DFT results

Q: What does PBEsol give for Ti2IrGe2 (C2/m, #12)?
A: The density of states within about 0.2 eV of the Fermi energy is 0.650 states/eV per atom.

Q: What does sX-LDA give for lead zirconate (P21/c, #14)?
A: The calculated direct gap Eg,dir is 3.779 eV.

Task: estimate the LDA result for a Cd substitutional on Al in LiHfPtAl (F-43m, #216) (1 in every 8 substituted) (remark: doubtful: the moment doesn't fit the electron count, so bands are partly filled on this k-mesh).
Answer: net μ_spin per cell 0.513 μB and largest single-site spin moment (m_max) 0.042 μB

Task: estimate the HSE06 result for SrPbSi (Pnma, #62).
Answer: calculated band-gap energy 0.00 eV

Task: estimate the LDA result for the neutral Zn vacancy (site 1 of 3) in CdZnS2 (P3m1, #156) (36-atom simulation cell) (remark: doubtful: the moment doesn't fit the electron count, so bands are partly filled on this k-mesh).
Answer: calculated maximum gap around the Fermi energy 1.081 eV and calculated E_LUMO − E_HOMO 0.000 eV

Q: What does r²SCAN+rVV10 give for CoTeI (Pmmn, #59)?
A: The mean atomic volume is 26.3 Å³/atom.

Task: estimate the optB88-vdW result for Zr substituting for Ba (7-fold site) in Ba3Zn3Ga (P-1) (1 in 12).
Answer: density of states within about 0.4 eV of the Fermi energy 0.809 states/eV per atom

Q: What does r2SCAN give for CdSnCl6 (R-3, #148) (remark: doubtful)?
A: The harmonic average of the effective mass of holes over crystal directions is 2.110 m_0.

Task: estimate the WC result for a Br substitutional on B (site 2 of 3) in yttrium tetraboride (P4/mbm, #127) (doped with 3.12% bromine).
Answer: density of states within about 0.4 eV of the Fermi energy 0.165 states/eV per atom

Task: estimate the PBEsol result for K3ScH6 (C2/m, #12).
Answer: harmonic average of the effective mass of holes over crystal directions 1.755 m_0 and highest zone-center phonon frequency of the computed cell 1378 cm^-1

Q: What does PBEsol give for a Cl substitutional on S in uranium oxysulfide (P4/nmm, #129) (1 in every 8 substituted)?
A: The net μ_spin per cell is 16.34 μB and the largest single-site spin moment (m_max) is 1.655 μB.

Q: What does MACE-MPA-0 (machine-learned potential) give for an As substitutional on P in BaMnFeP2 (I-4m2, #119) (1 in every 10 substituted)?
A: The ΔE_sub is 0.59 eV.

Task: estimate the PBEsol result for TiRuRhZn (P4mm, #99).
Answer: Debye characteristic temperature from elastic data 422.9 K

Q: What does r²SCAN+SOC give for Rh2Pd (0001) (P-3m1, #164) (6.6 Å thin film)?
A: The density of states within about 0.2 eV of the Fermi energy is 2.194 states/eV per atom.

Q: What does r2SCAN give for the neutral Cu vacancy in Ag7Cu2 (C2/m, #12) (36-atom host supercell, Cu-rich regime)?
A: The formation enthalpy is 0.43 eV.

Task: estimate the LDA result for Fe2Al3 (001) (I4/mmm, #139) (7.1 Å thin film).
Answer: density of states within about 0.2 eV of the Fermi energy 0.782 states/eV per atom and largest single-site spin moment (m_max) 0.000 μB

Task: estimate the r2SCAN result for a Ga substitutional on Zn (site 5 of 5) in CdZn5Se4Te2 (Cm, #8) (1 in every 15 substituted).
Answer: lattice parameter a 15.49 Å, unit-cell edge length b 4.181 Å, cell length c 9.944 Å, average nearest-neighbor distance at the 4-coordinate dopant site 2.591 Å and relative variation of the volume per atom 1.040 %

Task: estimate the r2SCAN result for a neutral Ca vacancy (site 3 of 6) in SrCa3Zn (Cm) (30-atom cell, from the pure elements).
Answer: formation enthalpy 1.06 eV

Q: What does r²SCAN+rVV10 give for wolframite-type gallium tantalate (P2/c, #13)?
A: The calculated maximum gap around the Fermi energy is 4.106 eV and the calculated E_LUMO − E_HOMO is 4.106 eV.
Experimentally, GaTaO4 (P2/c) has a band gap of 4.61 eV (powder, diffuse reflectance).

Q: What does BEEF-vdW give for Sr3CaPt2Cu2Al8 (Cm, #8)?
A: The density of states within about 0.4 eV of the Fermi energy is 0.430 states/eV per atom.

Task: estimate the r2SCAN result for Ta2Nb7 (010) (C2/m, #12) (9.3 Å thin film).
Answer: E_vac − EF 4.66 eV

Task: estimate the vdW-DF-cx result for Mg2Ga2Al3 (100) (C2/m, #12) (14.2 Å thin film).
Answer: density of states within about 0.2 eV of the Fermi energy 0.360 states/eV per atom

Task: estimate the HSE06+D3 result for Te2As2S (R-3m, #166).
Answer: calculated band-gap energy 1.01 eV

Q: What does r2SCAN give for Hf3RhCo2Al3 (10-10) (P-62m, #189) (5.9 Å thin film)?
A: The E_vac − EF is 3.66 eV.

Task: estimate the HSE06 result for V6RhNi (Pm-3).
Answer: heat of formation -0.28 eV per atom

Task: estimate the rSCAN result for B5P2AsBiSb (P1, #1).
Answer: harmonic average of the effective mass of holes over crystal directions 0.325 m_0

Q: What does LDA give for CaNbIr2Al (100) (I-4m2, #119) (6.2 Å thin film)?
A: The density of states within about 0.2 eV of the Fermi energy is 0.753 states/eV per atom.

Q: What does r2SCAN give for YbFeGe (C2/m, #12) (remark: doubtful)?
A: The mean atomic volume is 18.6 Å³/atom.
When it is measured, the volume is 18.36 Å³/atom (diffraction).

Task: estimate the r2SCAN result for Ti2RuPtBi2 (I-42d).
Answer: calculated band-gap energy 0.98 eV

Task: estimate the r2SCAN result for neutral O at an interstitial site in sodium azide (R-3m, #166) (32-atom simulation cell).
Answer: calculated maximum gap around the Fermi energy 1.506 eV and calculated E_LUMO − E_HOMO 1.506 eV

Q: What does HSE06 give for a freestanding sheet of Ti2ZrMoSe8 (C2/m, #12) (1L nanosheet) (remark: doubtful: it includes the strain energy of another functional's geometry)?
A: The heat of formation is -1.12 eV per atom.

Task: estimate the PET-OMat-S (machine-learned potential) result for the neutral Al vacancy (site 3 of 5) in Ag3Al5 (P1, #1) (32-atom host supercell, Ag-rich regime).
Answer: formation enthalpy 0.50 eV